Computed values

AlZnON in Pmn21, orthorhombic
functional: r2SCAN meta-GGA
mass per unit volume: 4.63 g/cc
decomposition energy (negative if stable): -7 meV per atom
E_coh: 4.86 eV atom⁻¹

SrGa2Te4 in Cccm
functional: r2SCAN+rVV10
average volume per atom: 32.8 Å3/atom
measured: volume 32.54 Å³/atom (diffraction)

CuGd3O6 in P-1, triclinic
functional: r2SCAN+U+rVV10
bulk modulus K: 138 GPa

Sr7ZrB6O18 in R-3, rhombohedral
functional: r2SCAN meta-GGA
modulus of elasticity in shear: 38 GPa
modulus of elasticity: 89 GPa

Y2Pt2O7 in Fd-3m
functional: r2SCAN meta-GGA
bulk modulus K: 212 GPa

Y4Cd3In in R-3m
functional: r2SCAN meta-GGA
calculated Eg: 0.00 eV

NiBaH4 in Cmcm, orthorhombic
functional: r2SCAN meta-GGA
average volume per atom: 11.5 Å3/atom

Al3Mn in I4/mmm, tetragonal
functional: r2SCAN meta-GGA
average volume per atom: 14.4 Å3/atom

CdNaCsS2 in I-4m2, tetragonal
functional: AFQMC on cohesion (against r2SCAN)
AFQMC correction to E_coh: 0.04 eV atom⁻¹

FeMnAs in P-62m, hexagonal, double counting: fixed, bands: r2scan, kelvin: 300
functional: r2SCAN+DMFT at 300 K with a fixed double counting
percentage of magnetic-ion-derived states at the poorer edge of the DMFT gap Eg, reported as 0 if Eg is zero or set by a wide band: 0.00 %

InMn2Ge in I4mm, tetragonal
functional: r2SCAN meta-GGA
net spin moment: 0.03 μB/atom

CuRa2TeO6 in I4/mmm, tetragonal
functional: HSE06 hybrid DFT
calculated Eg: 2.71 eV